Simulation summary

formula, symmetry, theory, result, observed
Ge5Si9, #160, PBE, elastic tensor component C13 31.78 GPa; elastic tensor component C33 170.0 GPa; elastic tensor component C44 51.80 GPa; isotropic Poisson ratio (VRH) 0.205; Vickers hardness (empirical model) 8.682 GPa; polycrystalline longitudinal sound velocity 6.757 km s⁻¹, -
AlB4N5, #160, GFN1-xTB (tight binding), elastic tensor component C13 120.2 GPa; elastic tensor component C33 653.0 GPa; elastic tensor component C44 172.2 GPa; isotropic Poisson ratio (VRH) 0.209; Vickers hardness (empirical model) 31.87 GPa; polycrystalline longitudinal sound velocity 13.07 km s⁻¹, -
wurtzite CdTe, P63mc, PBEsol, elastic tensor component C13 28.21 GPa; elastic tensor component C33 71.29 GPa; elastic tensor component C44 11.82 GPa; isotropic Poisson ratio (VRH) 0.351; polycrystalline longitudinal sound velocity 3.216 km s⁻¹; polycrystalline transverse sound velocity 1.540 km s⁻¹, "CdTe (F-43m): Poisson's ratio 0.4, longitudinal speed of sound 3.08 km/s; CdTe (zincblende, F-43m): transverse speed of sound 1.7 km/s (300 K)"
tetragonal MoO2, -, PBE, elastic tensor component C13 176.4 GPa; elastic tensor component C33 454.9 GPa; elastic tensor component C44 98.01 GPa; isotropic Poisson ratio (VRH) 0.322, -
ZrN, #187, WC, elastic tensor component C13 90.23 GPa; elastic tensor component C33 649.0 GPa; elastic tensor component C44 80.08 GPa, -
Al3ScZn2O8, #166, PBEsol, elastic tensor component C13 108.5 GPa; elastic tensor component C33 377.0 GPa; elastic tensor component C44 82.28 GPa; isotropic Poisson ratio (VRH) 0.284; polycrystalline longitudinal sound velocity 8.287 km s⁻¹; polycrystalline transverse sound velocity 4.550 km s⁻¹, -
Zn3Cd3S5Se, #156, PBEsol, elastic tensor component C13 45.80 GPa; elastic tensor component C33 119.6 GPa; elastic tensor component C44 18.87 GPa; isotropic Poisson ratio (VRH) 0.348; polycrystalline longitudinal sound velocity 4.502 km s⁻¹; polycrystalline transverse sound velocity 2.176 km s⁻¹, -
NbMo2, P-3m1, PBEsol, elastic tensor component C13 194.2 GPa; elastic tensor component C33 346.6 GPa; elastic tensor component C44 124.4 GPa; isotropic Poisson ratio (VRH) 0.318; polycrystalline longitudinal sound velocity 6.238 km s⁻¹; polycrystalline transverse sound velocity 3.223 km s⁻¹, -
CSiO4, I41md, PBEsol, elastic tensor component C13 128.4 GPa; elastic tensor component C33 187.7 GPa; elastic tensor component C44 113.0 GPa; isotropic Poisson ratio (VRH) 0.303; polycrystalline longitudinal sound velocity 8.962 km s⁻¹; polycrystalline transverse sound velocity 4.762 km s⁻¹, -
MoHfN2, #164, PBE, elastic tensor component C13 177.0 GPa; elastic tensor component C33 683.6 GPa; elastic tensor component C44 220.7 GPa; isotropic Poisson ratio (VRH) 0.228; polycrystalline longitudinal sound velocity 6.900 km s⁻¹; polycrystalline transverse sound velocity 4.097 km s⁻¹, -
hexagonal close-packed Ru, -, AM05, elastic tensor component C13 190.8 GPa; elastic tensor component C33 732.0 GPa; elastic tensor component C44 213.5 GPa; isotropic Poisson ratio (VRH) 0.238; polycrystalline longitudinal sound velocity 7.179 km s⁻¹; polycrystalline transverse sound velocity 4.212 km s⁻¹, "C13 168.2 GPa (hcp, single crystal, 298 K), C33 640.5 GPa, C44 189.2 GPa (hexagonal, single crystal, 293 K, ultrasonic), Poisson's ratio 0.25 (hcp), longitudinal speed of sound 6530 m/s (hcp, 293 K), transverse speed of sound 3740 m/s (hcp)"
AlYN2, #166, PBEsol, elastic tensor component C13 97.38 GPa; elastic tensor component C33 419.3 GPa; elastic tensor component C44 107.8 GPa; isotropic Poisson ratio (VRH) 0.282; polycrystalline longitudinal sound velocity 7.929 km s⁻¹; polycrystalline transverse sound velocity 4.366 km s⁻¹, -